We ran DFT-PBEsol on G-phase Al12Mn (-1.5% uniaxial deformation along [111]) and found that its average DOS within approximately ±0.4 eV of the Fermi level is 0.296 states/eV per atom, its strain energy is 1.985 meV/atom and its uniaxial tensile stress (negative in compression) is -2.678 GPa.

We ran LAK on C8Nb3Si5 (space group #156) and found that its average DOS within approximately ±0.4 eV of the Fermi level is 0.311 states/eV per atom.

When MnNbRh2 (space group #123) is calculated with DFT-PBEsol, the average DOS within approximately ±0.4 eV of the Fermi level is 0.906 states/eV per atom, the spin polarization around the Fermi energy is 27.00 %, the polycrystalline shear modulus in the Voigt-Reuss-Hill approximation is 81.44 GPa, the aggregate Young's modulus Y (VRH) is 217.4 GPa, the elastic stiffness constant C11 is 315.1 GPa and the elastic stiffness constant C12 is 132.8 GPa.

We ran DFT-HSE06 on Ag3AuZn (space group #8) (Cm ordering, 56% unlike pairs) and found that its average DOS within approximately ±0.4 eV of the Fermi level is 0.230 states/eV per atom.

We ran DFT-r2SCAN on lanthanum chromate(V) (space group #88) (treated as non-magnetic) and found that its average DOS within approximately ±0.4 eV of the Fermi level is 0.764 states/eV per atom and its energy difference ΔE relative to the ferromagnetically initialised solution is 415.1 meV per Cr atom.

We ran WC on AlCo2Si (space group #225) (treated as non-magnetic) and found that its average DOS within approximately ±0.4 eV of the Fermi level is 0.762 states/eV per atom.

We ran DFT-PBEsol on Ga10La2Ni (space group #139) (under biaxial strain of +3% in the (100) plane) and found that its average DOS within approximately ±0.4 eV of the Fermi level is 0.295 states/eV per atom and its average in-plane normal stress (+ tensile, − compressive) is 3.577 GPa.

We ran DFT-r2SCAN on GdSn3 (space group #123) (-1.5% uniaxial deformation along [110]) and found that its average DOS within approximately ±0.4 eV of the Fermi level is 0.501 states/eV per atom, its highest spin moment of any atom is 7.176 μB, its strain energy is 0.715 meV/atom and its uniaxial tensile stress (negative in compression) is -0.677 GPa.

When Hf6CuAuAl4 (space group I4/mmm) is calculated with DFT (LDA), the average DOS within approximately ±0.4 eV of the Fermi level is 0.714 states/eV per atom.

When Ni4Pt7 (space group #2) is calculated with DFT-PBEsol (remark: doubtful: the average over energy may be far from the value at the Fermi level itself, and can even change the other way), the average DOS within approximately ±0.4 eV of the Fermi level is 1.488 states/eV per atom.

We ran SOGGA on Ni13Pd3 (space group #187) (at p = 10 GPa) and found that its average DOS within approximately ±0.4 eV of the Fermi level is 1.540 states/eV per atom, its spin polarization around the Fermi energy is -61.11 % and its highest spin moment of any atom is 0.679 μB.

Measurements on Au2Si2U (I4/mmm) find an ordered moment of 0.9 μB (tetragonal ThCr2Si2 type, single crystal, for U, 2 K, single-crystal neutron diffraction with bulk magnetization). We ran DFT (LDA) on Au2Si2U (space group #139) and found that its average DOS within approximately ±0.4 eV of the Fermi level is 1.566 states/eV per atom and its highest spin moment of any atom is 2.236 μB.